First-principles data

Q: What does r²SCAN give for a neutral indium vacancy (site 4 of 4) in In₇P₃As₄ [Imm2] (28-atom simulation cell)?
A: The mean outward relaxation of the nearest neighbours around the defect is -0.248 Å and the maximum host-atom displacement is 0.392 Å.

Q: What does MACE-MPA-0 (machine-learned potential) give for a neutral nitrogen vacancy (next to 3 Al, 2 Sc and 1 Y) in Al₂Sc₃YN₆ [C2/m] (36-atom supercell, referenced to the pure elements)?
A: The defect formation energy is 2.64 eV.

Experimentally, LiI (Fm-3m) has a volume of 27.00 Å³/atom (diffraction).
Task: estimate the r²SCAN result for rock-salt LiI.
Answer: cell volume per atom 26.9 Å³ per atom

Q: What does HISS give for a (110) film of HfZrAg2 (about 7 Å thick, with Ti for the outermost Zr)?
A: The magnetization M is 0.37 μB per atom.

Task: estimate the r²SCAN result for lanthanum substituting for calcium in CuCa₂O₃ [Immm] (1 of 10 replaced).
Answer: a-axis length 3.267 Å, lattice parameter b 3.815 Å, c-axis length 12.23 Å, mean dopant–neighbour distance over the 7 closest atoms 2.484 Å and atomic volume change ΔΩ/Ω_0 2.493 %

Q: What does rVV10 give for nitrogen substituting for sulfur (site 1 of 2) in 4Hb-TaS₂ [P6₃/mmc] (1 of 24 replaced)?
A: The ΔE_sub is 0.65 eV.

Q: What does vdW-DF3-opt1 give for the (11-20) surface of TaWMo2P4 [P3m1] (4.8 Å film)?
A: The work function Φ is 4.79 eV.

Q: What does GGA-PBEsol give for KAlS2 [C2/c]?
A: The bulk elastic modulus is 18 GPa.

Task: estimate the RS-DDH result for PdBaO₃ [P6₃mc].
Answer: calculated energy gap 3.44 eV

Q: What does MACE-MPA-0 (machine-learned potential) give for a neutral potassium vacancy in TiNaK₂OF₅ [I4mm] (30-atom supercell, referenced to the pure elements)?
A: The defect formation energy is 3.79 eV.

Task: estimate the HSE06 result for manganese substituting for chromium in PdPtRhCr [P4mm] (1 of 8 replaced).
Answer: electronic density of states near the Fermi level (within about 0.4 eV) 0.505 states/eV per atom, spin polarization ratio near the Fermi energy 1.85 %, total magnetic moment per cell 0.493 Bohr magnetons and largest atomic spin magnetic moment 3.936 Bohr magnetons

Task: estimate the r²SCAN result for B₈N₃P₄As [Pmm2].
Answer: calculated max. energy gap near E_F 0.775 eV and calculated E_LUMO − E_HOMO 0.775 eV

Q: What does r²SCAN+rVV10 give for the NiCoRu(100) surface [I4mm] (10.2 Å thin film)?
A: The work function Φ is 4.56 eV.

Task: estimate the GGA-PBEsol result for Cd₃MgTe₄ [Pm-3m].
Answer: formation energy per atom -0.39 eV/atom

Q: What does r²SCANh give for BiCuBaTe₃ [P-1]?
A: The calculated max. energy gap near E_F is 1.256 eV and the calculated E_LUMO − E_HOMO is 1.256 eV.

Task: estimate the SevenNet-0 (machine-learned potential) result for a neutral calcium vacancy in CuNiCaSi₂ [I-4m2] (25-atom supercell, referenced to the pure elements).
Answer: defect formation energy 2.91 eV

Q: What does r²SCAN give for calcium substituting for platinum in Pt₂W [Immm] (dopant: Ca, 5.56%)?
A: The electronic density of states near the Fermi level (within about 0.4 eV) is 0.561 states/eV per atom.

Q: What does mBJ give for gold substituting for cadmium in HgCd₃S₄ [P-43m] (1 of 12 replaced)?
A: The calculated max. energy gap near E_F is 1.480 eV and the calculated E_LUMO − E_HOMO is 0.000 eV.

Q: What does r²SCAN give for GaCo₂Ge [Fm-3m]?
A: The electronic density of states near the Fermi level (within about 0.2 eV) is 0.326 states/eV per atom, the mean magnitude of the group velocity on the Fermi surface is 6.218 10⁵ m/s, the spin polarization ratio near the Fermi energy is 22.20 % and the largest atomic spin magnetic moment is 0.783 Bohr magnetons.

Q: What does TASK give for KFeAgF6 [C2]?
A: The largest atomic spin magnetic moment is 4.343 Bohr magnetons.

Task: estimate the HSE06 result for Al₂FeTi [F-43m].
Answer: cell volume per atom 13.1 Å³ per atom

Q: What does HSE06 give for tin substituting for arsenic in H₂InAsO₅ [P-1] (1 of 4 replaced)?
A: The calculated max. energy gap near E_F is 2.775 eV, the calculated E_LUMO − E_HOMO is 2.775 eV, the total magnetic moment per cell is 1 Bohr magnetons and the largest atomic spin magnetic moment is 0.756 Bohr magnetons.

Task: estimate the MS0 result for Fe substituting for Zn in ZnWO4 [P2/c] (1 in 4).
Answer: total magnetic moment per cell 4 Bohr magnetons and largest atomic spin magnetic moment 3.645 Bohr magnetons

Task: estimate the GGA-PBEsol result for Tl₂PdBrCl₅ [I4mm].
Answer: formation energy per atom -0.75 eV/atom